Formula  Symmetry  System  Theory  Remark  Volume [Å³ per atom]  experiment
Ga2PtV  No. 123  -  r²SCAN-L  -  14.5  -
GaSbNP  P3m1  -  r²SCAN-L  -  19.2  -
MgCaSr2O4  No. 119  -  PBEsol+D3(BJ)  -  14.1  -
RhAgZnH6  No. 216  -  MS2  -  8.1  -
Sn3AgBa  No. 107  -  r2SCAN meta-GGA  -  29.0  -
PtCa2P  No. 38  -  BEEF-vdW  -  23.5  -
GaInAu2O4  No. 51  -  r²SCAN+D3(BJ)-ATM  -  13.3  -
Ti6O  No. 162  -1% uniaxial strain parallel to [11-20]  r2SCAN meta-GGA  -  15.2  unstrained Ti6O (P-31m): volume 15.43 Å³/atom (diffraction)
AlNiZr2  No. 25  -  optB86b-vdW  -  17.8  -
Nb3Sb  Pm-3n  +2.4% biaxial strain in the (110) plane  HSE06 hybrid DFT  -  18.7  unstrained Nb3Sb (Pm-3n): volume 18.24 Å³/atom (diffraction)
InRhNbLi  No. 216  -  PET-MAD-S 1.6+D3(BJ) (machine-learned potential)  -  15.5  -
CuSnO3  Pmma  -  rVV10  -  12.2  -
Sr3SeTe2  No. 164  -  DFT-LDA  -  32.7  -
InAl5N4Sb2  R3  -  r2SCAN meta-GGA  -  17.7  -
Al2In3P2Sb3  No. 160  -  PET-MAD-S 1.6 (machine-learned potential)  -  28.7  -
CaSrF4  No. 123  -  PET-MAD-S 1.6+D3(BJ) (machine-learned potential)  -  14.7  -
VPtAl  F-43m  -  r²SCAN+SOC  -  16.7  -
Hg4STe3  R3m  -  r2SCAN meta-GGA  -  33.0  -
Al2Cu3Ni  No. 65  -  EAM (force field)  doubtful: it relaxed to a cell whose proportions differ from the given one's by over 8%  13.6  -
FeInSrF6  No. 156  -  r2SCAN meta-GGA  -  13.8  -
Ti2Nb2CN3  No. 10  -  r2SCAN meta-GGA  -  10.3  -
La6P4TeSe  No. 12  -  PET-OMat-S (machine-learned potential)  -  28.8  -
RbFeSe2  C2/c  -  r2SCAN meta-GGA  -  30.3  -
Al2Ga3N2As3  No. 160  -  r2SCAN meta-GGA  -  17.9  -
ZnCa2C3N6  No. 12  at p = 16 GPa  r2SCAN meta-GGA  -  11.0  -
AuRbSe2  No. 127  -  DFT (PBEsol)  -  29.0  -
B3N2P  I-4m2  -  DFT (PBEsol)  -  7.6  -
Ga4GeAs2Se  I-42m  -  r2SCAN meta-GGA  -  23.2  -
C3FN  P21/m  -  PET-OMAD-S+D3(BJ) (machine-learned potential)  -  15.9  -
WScMg2O6  No. 146  -  DFT (PBEsol)  -  10.9  -
Pt2ZrSr  No. 123  -  DFT (PBEsol)  -  21.2  -
SnCdPb2Se4  No. 166  -  DFT (PBEsol)  -  26.3  -